Computed values

[rev-vdW-DF2] Pd3SeS5 [R3]: formation energy = -0.3 eV per atom
[PBEsol] NaMgSbCl6 [P312]: static dielectric constant κ = 10
[HSE06] chalcopyrite cadmium tin arsenide [I-42d], +3% biaxial strain in the (001) plane, other dimensions held: theoretical bandgap = 0.0 eV [experiment: unstrained CdSnAs2 (chalcopyrite, I-42d): band gap 0.26 eV]
[PBEsol] FeCoNi6 [Cmcm], -0.5% biaxial strain in the (010) plane: V/N = 10 Å³/atom
[rev-vdW-DF2] germanium diselenide [Pa-3]: V/N = 25 Å³/atom
[PET-OMat-S (machine-learned potential)] Hf5WCo4 [P4/mmm]: B_0 = 153 GPa
[HSE06+D3] C18H10S4 [P-1], at 8 GPa (remark: doubtful: the cell isn't fully relaxed): theoretical bandgap = 1.1 eV
[r2SCAN] InAl4As4Sb [I-4m2], at 4 GPa: V/N = 24 Å³/atom
[r2SCAN] orthorhombic-I HfO2 [Pbca], +2% uniaxial strain along [100]: distance from Hf to its farthest first-shell neighbor = 2.206 Å, average strain perpendicular to the loading direction = -0.459 %
[rSCAN] Mn3Pb [P4mm] (remark: doubtful: it includes the strain energy of another functional's geometry): formation energy = 0.1 eV per atom
[WC] CaAuBi [P63/mmc], at 8 GPa (remark: doubtful: it relaxed to a cell whose proportions differ from the given one's by over 8%): V/N = 23 Å³/atom [experiment: CaAuBi (F-43m) at ambient pressure: volume 26.80 Å³/atom (diffraction)]
[MACE-MPA-0 (machine-learned potential)] V4Nb3 [R-3m] (remark: doubtful: it relaxed to a cell whose proportions differ from the given one's by over 8%): formation energy = 0.1 eV per atom
[PET-OMat-S (machine-learned potential)] MgY2Zn2Cd2 [P-1], P-1 order with 29% unlike pairs: energy relative to the C2/m ordering = 14.41 meV/atom
[TM] Mo5Ni6Al [Immm], on the lattice of Fe5Ni6Al: near-Fermi-level density of states (DOS, window half-width ≈ 0.4 eV) = 0.800 states/eV per atom
[rigid-ion Morse (force field)] beta-cristobalite silica [I-42d] (remark: doubtful): G_Hill = 53.05 GPa, Young's modulus E in the Hill approximation = 140.2 GPa, stiffness matrix element C11 = 220.1 GPa, stiffness matrix element C12 = 60.67 GPa, stiffness matrix element C13 = 111.5 GPa, stiffness matrix element C33 = 169.2 GPa [experiment: SiO2 (amorphous): shear modulus 32 GPa (293 K); SiO2 (amorphous, fused silica): Young's modulus 72 GPa (298 K)]
[r2SCAN+rVV10] FeGe2F6 [P-1]: largest local spin magnetic moment μ_spin = 3.711 μB
[PBEsol] In7GaP2As6 [Pmm2], +2% biaxial strain in the (001) plane: strain energy per atom = 4.678 meV/atom, mean in-plane stress (negative in compression) = 1.425 GPa
[HSE06] CuHg2GaSe4 [Cm]: theoretical bandgap = 0.2 eV
[r2SCAN+D3(BJ)] PdV2Se6 [C2/m]: V/N = 20 Å³/atom
[SevenNet-0+D3(BJ) (machine-learned potential)] HfSn4Se10 [P-3m1] (remark: doubtful: it relaxed to a cell whose proportions differ from the given one's by over 8%): V/N = 25 Å³/atom
[r2SCAN] Ta8In [I4/mmm]: a-axis lattice constant = 9.861 Å, c-axis lattice parameter = 3.410 Å, crystallographic density D_x = 15.65 g/cc, mean nearest-neighbour distance = 2.837 Å
[r2SCAN] Nb3TiB2Sn2 [P3m1]: B_0 = 150 GPa
[r2SCAN+rVV10] MgNiPt3S5O3 [Cm]: formation energy = -0.7 eV per atom
[HSE06+D3] C4H20B4Cl2N2O6 [P-1]: theoretical direct band gap = 5.454 eV
[rSCAN] MgSn3N4 [Pm-3m]: near-Fermi-level density of states (DOS, window half-width ≈ 0.2 eV) = 0.190 states/eV per atom
[PBEsol] eta-manganese(II) nitride [I4/mmm], no spin: V/N = 8 Å³/atom
[PET-OMAD-S (machine-learned potential)] ZrSc2Pt3In3 [Amm2]: V/N = 19 Å³/atom
[r2SCAN+D3(BJ)] CCl3F3Si [C2/m], +0.8% uniaxial strain along [100]: electron effective mass m* = 2.09 m0
[r2SCAN] CuAg6 [R-3m], at 10 GPa: a-axis lattice constant = 4.436 Å, c-axis lattice parameter = 19.00 Å, crystallographic density D_x = 10.93 g/cc, mean nearest-neighbour distance = 2.664 Å, avg. NN distance at the Cu site (8 neighbors) = 2.692 Å
[DD-RSH-CAM] NaBrF2 [R-3m], -3.6% biaxial strain in the (0001) plane: theoretical bandgap = 5.6 eV
[r2SCAN] Au2MgSiS3Se [Cm]: crystallographic density D_x = 5.768 g/cc, mean nearest-neighbour distance = 2.251 Å, a-axis lattice constant = 7.938 Å, b = 7.903 Å, c-axis lattice parameter = 6.913 Å, angle between the a and c axes of the conventional cell = 124.4 degrees
[HSE06] Zn2Si2P3Sb [C2]: avg. NN distance at the Sb site (4 neighbors) = 2.557 Å